Calculated properties

compound, symmetry, case, method, remark, result, experimental value
L12-ordered Fe3Pt, -, "point defect W(Pt), on 1 of 8 sublattice sites", PBEsol, -, "length of lattice vector a 3.660 Å; doped-site bond distance d_avg, averaged over the 12 nearest neighbours 2.571 Å; volumetric strain based on volume per atom -1.111 %", -
barium silver aluminum hydride (BaAgAlH6), "F-43m, No. 216", "point defect Zn(Al), on 1 of 4 sublattice sites", PBEsol, -, "length of lattice vector a 7.645 Å; doped-site bond distance d_avg, averaged over the 6 nearest neighbours 1.885 Å; volumetric strain based on volume per atom -0.813 %", -
CuAl2O4, I41/amd, "Au substituting for Cu, 1 in 4", PBEsol, -, "length of lattice vector a 5.770 Å; length of lattice vector c 8.183 Å; doped-site bond distance d_avg, averaged over the 4 nearest neighbours 2.096 Å; volumetric strain based on volume per atom 3.140 %", -
titanium indium nitride (Ti4InN), "P2_1/m, No. 11", -, r²SCAN, -, length of lattice vector a 4.403 Å; lattice parameter b 5.843 Å; length of lattice vector c 7.412 Å, -
AgIn2Te3I, "Cm, No. 8", -, r²SCAN, -, length of lattice vector a 14.86 Å; lattice parameter b 4.474 Å; length of lattice vector c 8.001 Å; cell angle beta (conventional cell) 99.46 degrees, -
InGa5PAs5, P2, "Se substituting for As (site 3 of 3), 1 in 10", r²SCAN, -, "length of lattice vector a 5.750 Å; lattice parameter b 5.738 Å; length of lattice vector c 9.050 Å; doped-site bond distance d_avg, averaged over the 4 nearest neighbours 2.609 Å; volumetric strain based on volume per atom 1.804 %", -
Hf4BN2, Cmcm, "P substituting for N, 1 in 12", r²SCAN, -, "length of lattice vector a 3.293 Å; lattice parameter b 10.64 Å; length of lattice vector c 11.14 Å; doped-site bond distance d_avg, averaged over the 6 nearest neighbours 2.433 Å; volumetric strain based on volume per atom 2.518 %", -
DyPd2Sn, Fm-3m, "In substituting for Sn, 1 in 8", PBEsol, -, "length of lattice vector a 6.691 Å; doped-site bond distance d_avg, averaged over the 8 nearest neighbours 2.897 Å; volumetric strain based on volume per atom 0.087 %", -
Sc2Pt3Al, R-3m, -, r²SCAN, -, length of lattice vector a 5.404 Å; length of lattice vector c 12.03 Å, -
Mg-Hf-Au compound Mg3HfAu4, "P4/mmm, No. 123", "point defect Li(Mg) (site 1 of 2), on 1 of 12 sublattice sites", r²SCAN, -, "length of lattice vector a 3.231 Å; length of lattice vector c 13.66 Å; doped-site bond distance d_avg, averaged over the 8 nearest neighbours 2.760 Å; volumetric strain based on volume per atom -0.866 %", -
K2H2VOF5, C2/c, -, PBEsol, -, length of lattice vector a 9.657 Å; lattice parameter b 8.032 Å; length of lattice vector c 7.736 Å, -
La-Pd-In-Al compound La2Pd4InAl, "P-3m1, No. 164", "point defect Sn(In), on 1 of 4 sublattice sites", r²SCAN, -, "length of lattice vector a 4.547 Å; length of lattice vector c 9.609 Å; doped-site bond distance d_avg, averaged over the 6 nearest neighbours 2.727 Å; volumetric strain based on volume per atom 0.173 %", -
lautite (CuAsS), "Pnma, No. 62", "point defect Sn(As), on 1 of 16 sublattice sites", r²SCAN, -, "length of lattice vector a 11.36 Å; lattice parameter b 3.786 Å; length of lattice vector c 5.425 Å; doped-site bond distance d_avg, averaged over the 4 nearest neighbours 2.585 Å; volumetric strain based on volume per atom 0.885 %", -
Zn4SSe2Te, "R3m, No. 160", "point defect As(S), on 1 of 4 sublattice sites", r²SCAN, -, "length of lattice vector a 4.031 Å; length of lattice vector c 40.01 Å; doped-site bond distance d_avg, averaged over the 4 nearest neighbours 2.389 Å; volumetric strain based on volume per atom 0.574 %", -
epsilon-InSe, -, -, r²SCAN+D3(BJ), -, length of lattice vector a 4.024 Å; length of lattice vector c 16.88 Å; mass per unit volume 5.439 g cm⁻³; mean NN distance 2.645 Å; average interlayer spacing 8.440 Å, "a = 4.005, c = 16.64 Å (X-ray diffraction); InSe (phase not stated): density 5.55 g/cm³"
GeSi3, "P-4m2, No. 115", "point defect Sn(Si) (site 3 of 4), on 1 of 24 sublattice sites", r²SCAN, -, "length of lattice vector a 3.912 Å; length of lattice vector c 11.04 Å; doped-site bond distance d_avg, averaged over the 4 nearest neighbours 2.539 Å; volumetric strain based on volume per atom 1.866 %", -
CsTaP2O8, "C2/m, No. 12", -, HSE06, -, length of lattice vector a 8.855 Å; lattice parameter b 5.232 Å; length of lattice vector c 9.048 Å, -
barium indium antimonide (BaInSb), "Pnma, No. 62", "point defect Bi(Sb), on 1 of 8 sublattice sites", r²SCAN, -, "length of lattice vector a 8.465 Å; lattice parameter b 5.241 Å; length of lattice vector c 10.09 Å; doped-site bond distance d_avg, averaged over the 2 nearest neighbours 3.031 Å; volumetric strain based on volume per atom 0.535 %", -
In6P5As, Pm, "Te substituting for P (site 2 of 5), 1 in 10", r²SCAN, -, "length of lattice vector a 7.423 Å; lattice parameter b 4.255 Å; length of lattice vector c 10.37 Å; doped-site bond distance d_avg, averaged over the 4 nearest neighbours 2.878 Å; volumetric strain based on volume per atom 4.195 %", -
magnesium molybdenum oxide (MgMoO4), "Cmcm, No. 63", -, HSE06, -, length of lattice vector a 5.729 Å; lattice parameter b 8.664 Å; length of lattice vector c 6.421 Å, -
Fe2Co4CGe2, -, "(101)-oriented film, around 12 Å thick, {111} surface in the parent cubic setting", PBEsol, doubtful, length of lattice vector a 5.037 Å; lattice parameter b 8.831 Å; mean NN distance 1.982 Å; thickness between the outermost atoms 10.65 Å, -
zinc sulfide (ZnS), "P3m1, No. 156", "point defect Ge(Zn) (site 2 of 8), 4.17% Ge doping", HSE06, -, "length of lattice vector a 3.849 Å; length of lattice vector c 25.26 Å; doped-site bond distance d_avg, averaged over the 4 nearest neighbours 2.580 Å; volumetric strain based on volume per atom 1.441 %", -
Cd4Zn2Se5Te, "P3m1, No. 156", "point defect Sb(Se) (site 2 of 5), on 1 of 15 sublattice sites", r²SCAN, -, "length of lattice vector a 4.255 Å; length of lattice vector c 21.43 Å; doped-site bond distance d_avg, averaged over the 4 nearest neighbours 2.726 Å; volumetric strain based on volume per atom 0.797 %", -
platinum bismuth selenide (PtBiSe), "P2_13, No. 198", -, r²SCAN, -, length of lattice vector a 6.505 Å; mass per unit volume 11.65 g cm⁻³; mean NN distance 2.683 Å; shortest nearest-neighbor distance 2.648 Å, a = 6.42 Å
BaSiF6, "R-3m, No. 166", -, HSE06, -, length of lattice vector a 7.254 Å; length of lattice vector c 7.018 Å; mass per unit volume 4.353 g cm⁻³; mean NN distance 1.834 Å; shortest nearest-neighbor distance 1.693 Å, "a = 7.185, c = 7.01 Å, density 4.29 g/cm³ (rhombohedral)"
Fe-Ni compound Fe2Ni7, "P-31m, No. 162", "point defect Co(Ni) (next to 6 Fe and 6 Ni), on 1 of 21 sublattice sites", r²SCAN, -, "length of lattice vector a 4.299 Å; length of lattice vector c 6.082 Å; doped-site bond distance d_avg, averaged over the 12 nearest neighbours 2.482 Å; volumetric strain based on volume per atom 0.073 %", -
copper gallium telluride (CuGaTe2), "P3m1, No. 156", -, r²SCAN, -, length of lattice vector a 4.266 Å; length of lattice vector c 6.998 Å; mass per unit volume 5.849 g cm⁻³; mean NN distance 2.568 Å; mean interatomic distance between gallium and its 4 nearest neighbouring atoms 2.689 Å, "CuGaTe2 (chalcopyrite, I-42d): density 5.99 g/cm³"
In3Al2NP4, "Cm, No. 8", "point defect Hg(Al) (next to 4 P), on 1 of 6 sublattice sites", r²SCAN, -, "length of lattice vector a 6.799 Å; lattice parameter b 3.928 Å; length of lattice vector c 16.32 Å; doped-site bond distance d_avg, averaged over the 4 nearest neighbours 2.525 Å; volumetric strain based on volume per atom 1.135 %", -
calcium tin oxide (Ca2SnO4), "Pbam, No. 55", "point defect Zr(Sn), on 1 of 4 sublattice sites", r²SCAN, -, "length of lattice vector a 5.740 Å; lattice parameter b 9.741 Å; length of lattice vector c 3.274 Å; doped-site bond distance d_avg, averaged over the 6 nearest neighbours 2.125 Å; volumetric strain based on volume per atom 0.439 %", -
Pb8Se5Te3, "P2/m, No. 10", "point defect Li(Pb) (site 3 of 4), on 1 of 16 sublattice sites", PBEsol, -, "length of lattice vector a 7.548 Å; lattice parameter b 4.361 Å; length of lattice vector c 14.56 Å; doped-site bond distance d_avg, averaged over the 6 nearest neighbours 2.989 Å; volumetric strain based on volume per atom -2.312 %", -
aluminum germanide (Al6Ge5), "R-3c, No. 167", "point defect Au(Ge) (6-fold site), on 1 of 20 sublattice sites", r²SCAN, -, "length of lattice vector a 11.39 Å; length of lattice vector c 11.77 Å; doped-site bond distance d_avg, averaged over the 6 nearest neighbours 2.560 Å; volumetric strain based on volume per atom -0.047 %", -
GaAlNP, Pmn21, -, PBEsol, -, length of lattice vector a 3.472 Å; lattice parameter b 6.169 Å; length of lattice vector c 5.656 Å, -